Ba3SrNb2O9 (space group P6_3/mmc), +2% biaxial strain in the (0001) plane / DFT (r2SCAN) / mean atomic volume: 17.0 Å³/atom; vs expt.: unstrained Ba3SrNb2O9 (P63/mmc): volume 16.33 Å³/atom (diffraction)
Ti3Nb3Ge2Si (space group P-62m) / mBEEF / mean atomic volume: 16.0 Å³/atom
SO2 (space group Aea2), at 1.5 GPa / DFT (LDA) / mean atomic volume: 13.3 Å³/atom; vs expt.: SO2 (Aea2) at ambient pressure: volume 18.45 Å³/atom (143 K, diffraction)
Ti2VMo2 (space group R-3m) / DFT-PBEsol / mean atomic volume: 15.0 Å³/atom
Sr3Zn2P4 (space group C2/m) / DFT (r2SCAN) / mean atomic volume: 22.9 Å³/atom
SbICl6 (space group P-421m) / HSE06+D3 / mean atomic volume: 34.7 Å³/atom
Fe9Co2Pd (space group P4/mmm) / DFT (r2SCAN) / mean atomic volume: 12.0 Å³/atom
MgSn3O4 (space group I4mm) / SevenNet-0+D3(BJ) (machine-learned potential) / mean atomic volume: 17.7 Å³/atom
HgBrI (space group Cmc2_1), at 4 GPa / DFT (LDA) / mean atomic volume: 27.5 Å³/atom
C20H8Cl4N2 (space group P2_1/c), at 2 GPa / r²SCAN+D3(BJ) / mean atomic volume: 10.4 Å³/atom; vs expt.: C20H8Cl4N2 (P21/c) at ambient pressure: volume 11.88 Å³/atom (150 K, diffraction)
IrCuAl (space group Imma) / MACE-MPA-0 (machine-learned potential) / mean atomic volume: 14.5 Å³/atom
LaPbBi2 (space group P4/mmm) / r²SCAN+rVV10 / mean atomic volume: 30.7 Å³/atom
Sn3Ge3Se5Te (space group P4mm), -0.8% biaxial strain in the (001) plane / PET-OMat-S (machine-learned potential) / mean atomic volume: 26.2 Å³/atom
face-centered cubic argon / r²SCAN+D3(BJ) / mean atomic volume: 37.1 Å³/atom
RuCuP (space group F-43m) / DFT (r2SCAN) / mean atomic volume: 13.4 Å³/atom
CsCl-type cesium bromide (space group Pm-3m) / DFT-PBEsol / mean atomic volume: 38.3 Å³/atom
FeNi4PdSb (space group P4/mmm) / MACE-MPA-0 (machine-learned potential) / mean atomic volume: 14.1 Å³/atom
ZrAuAg (space group I4mm) / DFT (LDA) / mean atomic volume: 17.8 Å³/atom
Mn3Pt (space group P-4m2), +3% biaxial strain in the (100) plane / DFT-PBEsol / mean atomic volume: 13.0 Å³/atom; vs expt.: unstrained Mn3Pt (Pm-3m): volume 14.08 Å³/atom (diffraction)
Fe5S6 (space group P-31c) / PET-OMat-S (machine-learned potential) / mean atomic volume: 13.2 Å³/atom
SiO2 (silica) (space group P2_1/c), -2% biaxial strain in the (001) plane / SevenNet-0+D3(BJ) (machine-learned potential) (remark: doubtful) / mean atomic volume: 15.1 Å³/atom; vs expt.: unstrained SiO2 (P3221): volume 12.58 Å³/atom (298 K, diffraction)
Ti2InN (space group R3m), -3% biaxial strain in the (11-20) plane / PET-OMAD-S (machine-learned potential) / mean atomic volume: 13.5 Å³/atom
ZrAuSn (space group Pnma) / PET-OMAD-S (machine-learned potential) / mean atomic volume: 20.1 Å³/atom
Zr2Ta2FeCo (space group P4212) / MS1 / mean atomic volume: 16.5 Å³/atom